{"formula": "Ru3Sn7", "sg": "Im-3m", "xc": "PBE", "mean atomic volume [Å3/atom]": 21.2, "experiment": "volume 20.46 Å³/atom (293 K, diffraction)"}